Calculated properties

| formula | symmetry | case | functional | remark | calculated band gap [eV] | experiment |
|---|---|---|---|---|---|---|
| rhombohedral CrSiTe3 | R-3, #148 | 2D sheet, 1 ML | rev-vdW-DF2 | - | 0.42 | bulk CrSiTe3 (layered rhombohedral R-3): band gap 0.4 eV (single crystal, 300 K, UV-visible absorption) |
| hexagonal Fe3Re(0001) surface | P6_3/mmc, #194 | 6.0 Å thick film | DFT (PBEsol) | doubtful | 0.00 | - |